tetragonal Zn₄SeSPo₂ in I4̄, No. 82 was studied in r2SCAN (remark: without LO-TO splitting), where its ω_max(Γ) equals 279 cm⁻¹.
Within RPA@r²SCAN, cubic ZnCu₃O₄ in Pm3̄m, No. 221 is found to have a formation enthalpy of -0.8 eV atom⁻¹.
cubic SrCaAgBi in F4̄3m, No. 216 was studied in r2SCAN (remark: doubtful: the gap is so narrow that the bands may be crossed or inverted), where its calculated electronic band gap equals 0.1 eV.
Within PBEsol+D3(BJ), Ba2ZnIn3 in Cm is found to have a calculated electronic band gap of 0.0 eV.
Within HSE06, SrMgZnN2 in I4mm is found to have a volume of 16 Å^3/atom.
When unstrained SrCuO2 (Cmcm) is measured, the band gap is 1.42 eV (single crystal, 300 K, polarized absorption). Within HSE06, orthorhombic SrCuO₂ (biaxial ε∥ = -3%, (010) plane) (remark: doubtful: a missing or small moment may come from starting with too little spin, or none) is found to have a calculated electronic band gap of 0.0 eV.
Within PBEsol, cubic Sr₆SiO₈ in Fm3̄m, No. 225 is found to have a minimum optical phonon frequency ω_min at the Γ point (imaginary modes negative) of 64.16 cm⁻¹, a mean clamped-ion dielectric constant of 3.671, an isotropically averaged refractive index n(λ → ∞) of 1.916 and a birefringence Δn (ne − no) of 0.000.
Within AM05, tetragonal CaMo₂O₄ in I4₁/amd, No. 141 (remark: doubtful: it includes the strain energy of another functional's geometry) is found to have a formation enthalpy of -1.9 eV atom⁻¹.
rhombohedral InGaZnO₄ in R3m, No. 160 ([112̄0] axis strained uniaxially by -1.5%) was studied in r2SCAN (remark: without LO-TO splitting), where its ω_max(Γ) equals 649 cm⁻¹.
Within PET-OMAD-S (machine-learned potential), TaNbN2 in Fmmm is found to have an arithmetic mean of the Voigt and Reuss shear moduli of 156.6 GPa, a Hill Young's modulus EH of 395.4 GPa, a maximum zone-centre vibrational frequency of the computational cell of 720.9 cm⁻¹, a νH of 0.263, an aggregate compressional wave velocity VP of 6.955 km/s and a speed of sound (shear waves, polycrystal) of 3.946 km/s.
Within PET-OMat-S (machine-learned potential), ZrCrAu8 in P4/m is found to have an elastic stiffness constant C44 of 55.10 GPa, a νH of 0.359, an aggregate compressional wave velocity VP of 3.202 km/s, a speed of sound (shear waves, polycrystal) of 1.502 km/s and a θD^el of 192.9 K.
Within MACE-MPA-0 (machine-learned potential), tetragonal TiCo₂Al₃ in P4/mmm, No. 123 is found to have a volume of 13 Å^3/atom.
Within MS-PBEl, K2AuCl4 in P4/mmm is found to have a volume of 33 Å^3/atom.
Within B3PW91, B5N2P2As in I-4m2 is found to have a calculated electronic band gap of 1.6 eV.
trigonal Sn₁₁C in P3m1, No. 156 was studied in HSE06, where its formation enthalpy equals 0.4 eV atom⁻¹.
Within vdW-DF-C09, RhPt3Zn4 in P4/mmm is found to have a formation enthalpy of -0.6 eV atom⁻¹.